Calculated properties

Within PBE0, ordered AgTa$_{0.5}$Nb$_{0.5}$O$_3$ (R3) (at 6 gigapascals) is found to have a calculated band gap of 3.5 eV. Within SevenNet-0 (machine-learned potential), Cs$_2$NaFeF$_6$ (Fm$\bar{3}$m) is found to have a volume of 17 Å³/atom. When it is measured, the volume is 16.68 Å³/atom (diffraction). Ti2Ga6C (Fm-3m) was studied in DFT (LDA), where its calculated band gap equals 0.0 eV. Within PBE+D3(BJ), CuPt-ordered In$_{0.5}$Ga$_{0.5}$P (R3m) (ε$_{biax}$ = +3% in the (0001) plane) (remark: without LO-TO splitting) is found to have a top optical phonon of 347 cm-1. Experiment gives unstrained In0.5Ga0.5P (alloy, F-43m) a highest zone-centre phonon of 372 cm⁻¹ (infrared transmission).